* PtGe2 in Fm-3m, on the lattice of PtSn2: BEEF-vdW (remark: doubtful) average Fermi velocity 6.904 10⁵ m/s
* ordered Sn0.5Si0.5As in I-42d: PET-OMAD-S (machine-learned potential) volume 23.9 Å³ per atom
* In3Ca in Pm-3m: HSE06 hybrid DFT lowest optical-branch frequency at the BZ center (negative for an imaginary mode) 74.06 cm^-1
* Cd2Hg3Te5 in R3m, -3% biaxial strain in the (0001) plane: r²SCAN+D3(BJ)-ATM+SOC E(ε) − E(0) 14.95 meV per atom, average in-plane stress (σ_xx + σ_yy)/2 (tensile > 0) -2.335 GPa
* Al2W in Cmcm, at 1.5 GPa: r2SCAN meta-GGA (remark: without LO-TO splitting) maximum zone-center phonon frequency (no LO-TO splitting) 434 cm^-1
* ordered Cs0.5K0.5S in Imm2: DFT (PBEsol) static dielectric constant 5.7
* CuAl in P6/mmm, +2.4% strain along [1-100], no Poisson relaxation: DFT (PBEsol) (remark: without LO-TO splitting) maximum zone-center phonon frequency (no LO-TO splitting) 352 cm^-1
* MoCr2Nb2Ta in Cmmm: DFT (PBEsol) volume 15.1 Å³ per atom
* TiYB4 in P6/mmm: HSE12 (remark: without LO-TO splitting) maximum zone-center phonon frequency (no LO-TO splitting) 835 cm^-1
* Zr3NbCN3 in Amm2: DFT (PBEsol) formation enthalpy -1.54 eV atom⁻¹
* NiPdP in P-62m: MACE-MPA-0 (machine-learned potential) formation enthalpy -0.47 eV atom⁻¹
* CaNaAsO4 in I-4: r²SCAN-L volume 17.4 Å³ per atom; vs measured: CaNaAsO4 (Pnma): volume = 14.32 Å³/atom (173 K, diffraction)